FeAlF5 (Immm): calculated and measured properties

Volume
- calculated, SevenNet-l3i5 (machine-learned potential): 12.27 Å³/atom
- calculated, DFT-PBE: 12.26 Å³/atom
- calculated, DFT-PBEsol: 11.77 Å³/atom
- calculated, r2SCAN+U: 11.81 Å³/atom
- calculated, MACE-MPA-0 (machine-learned potential): 12.32 Å³/atom
- calculated, vdW-DF2: 12.69 Å³/atom
- calculated, DFT-HSE06: 11.91 Å³/atom
- calculated, DFT (LDA): 11.24 Å³/atom
- calculated, SevenNet-0 (machine-learned potential): 12.28 Å³/atom
- calculated, DFT-r2SCAN: 11.73 Å³/atom
- calculated, PET-OMat-S (machine-learned potential): 12.33 Å³/atom
- lab: 11.71 Å³/atom (diffraction)